DFT results

PBEsol+D3(BJ) run on Cu2BeGeTe2Se2 in C2 (remark: doubtful: it includes the strain energy of another functional's geometry) finished: excess enthalpy over a mechanical mixture of I-4 BeCu2GeTe4 and I-4 BeCu2GeSe4 = 23.80 meV per atom
DFT-HSE06 run on Pt3Ta in P4/mmm finished: N(E) within ~0.2 eV of EF = 0.574 states/eV per atom, average band velocity magnitude at EF = 6.884 10⁵ m/s, arithmetic mean of the Voigt and Reuss shear moduli = 94.50 GPa, VRH-averaged elastic modulus E = 252.3 GPa, C11 = 403.2 GPa, C12 = 168.8 GPa
PBEsol+SOC run on EuOH in R-3m, -4.5% biaxial strain in the (0001) plane finished: max. atomic spin moment ms = 6.005 μB, highest atom-resolved orbital moment mL in absolute value = 0.814 μB
r2SCAN+SOC run on V2MoTa3C6 in P4mm finished: formation energy = -0.51 eV/atom
HSE06+D3 run on Al2Mg2Te4Se in P-3m1, +1% uniaxial strain along [1-100], other dimensions held (remark: doubtful: the run may have ended in a false, metastable or unconverged electronic or spin state) finished: wavenumber of the lowest-lying optical phonon at the Brillouin zone centre (negative if imaginary) = 25.33 cm-1
DFT-r2SCAN run on Pt2NiB3 in C2/m finished: atomic volume = 10.6 Å3/atom
r2SCAN+D3(BJ) run on Pt2ZrS5Se in P3m1 (remark: without LO-TO splitting) finished: maximum zone-center phonon frequency (no LO-TO splitting) = 356 cm-1
DFT-r2SCAN run on Ga4CuIr in I422 finished: basal-plane resistivity due to electron-phonon scattering at room temperature = 34.73 μΩ-cm, ρph(300 K) along c = 47.81 μΩ-cm, EPC constant λ = 1.095, electronic mean free path ℓ at room temperature = 3.012 nm
DFT-PBEsol run on ordered K0.5Rb0.5HF2 in I422 (remark: doubtful) finished: reciprocal of the direction-averaged inverse hole effective mass = 4.889 m₀
rSCAN run on CoWTa2 in Fm-3m, on the lattice of Ta2WRu finished: N(E) within ~0.2 eV of EF = 0.507 states/eV per atom, average band velocity magnitude at EF = 4.039 10⁵ m/s, spin polarization near the Fermi level = 58.73 %, max. atomic spin moment ms = 1.494 μB
optB86b-vdW run on B20 AlPt finished: calculated energy band gap = 0.00 eV [expt.: band gap = 0 eV (a metal, no gap)]
DFT-HSE06 run on wolframite-type MgWO4 in P2/c, +3.38% shear strain between [100] and [010] finished: calculated direct band gap = 4.973 eV [expt.: MgWO4 (P2/c): optical gap = 4.17 eV (at an unstated temperature, by ultraviolet–visible spectroscopy, on a sample made by solid-state reaction)]
DD-RSH-CAM run on Cs2PbSe2O8 in R-3m, on the lattice of Rb2PbSe2O8 finished: calculated energy band gap = 7.01 eV
DFT (LDA) run on Zn6STe5 in C222 (remark: doubtful: it includes the strain energy of another functional's geometry) finished: formation energy = -0.44 eV/atom
DFT-PBEsol run on VIr2Rh in P4/mmm, +1% biaxial strain in the (110) plane finished: wavenumber of the lowest-lying optical phonon at the Brillouin zone centre (negative if imaginary) = 106.5 cm-1
DFT-PBEsol run on SnMgN2 in I-42d finished: atomic volume = 14.0 Å3/atom
DFT-HSE06 run on ordered GaP0.5Sb0.5 in R3m, +1.2% biaxial strain in the (0001) plane finished: calculated energy band gap = 0.23 eV
DFT-r2SCAN run on ordered CaZn2Si1.5Ge0.5 in Amm2 (remark: doubtful: the cell and its end members may not have kept one structure) finished: excess enthalpy over a mechanical mixture of I4/mmm CaZn2Si2 and I4/mmm CaZn2Ge2 = 1.472 meV per atom
DFT (LDA) run on rock-salt TiC in Fm-3m, +1.5% uniaxial strain along [001], other dimensions held finished: wavenumber of the lowest-lying optical phonon at the Brillouin zone centre (negative if imaginary) = 514.1 cm-1
GAM run on MgCuZnCdSe4 in I-4, at 4 GPa finished: calculated energy band gap = 0.00 eV
TASK run on Ca3ZnO4 in I4/mmm (remark: doubtful) finished: reciprocal of the direction-averaged inverse hole effective mass = 1.460 m₀
PET-OMat-S (machine-learned potential) run on ordered In0.5Ga0.5As0.75Sb0.25 in P3m1, -0.5% biaxial strain in the (0001) plane finished: atomic volume = 28.2 Å3/atom
rev-vdW-DF2 run on ordered Mo0.75W0.25SSe in P1 (remark: doubtful: it includes the strain energy of another functional's geometry) finished: formation energy = -0.82 eV/atom
DFT (LDA) run on ScAsS3Se in P1 finished: calculated direct band gap = 0.783 eV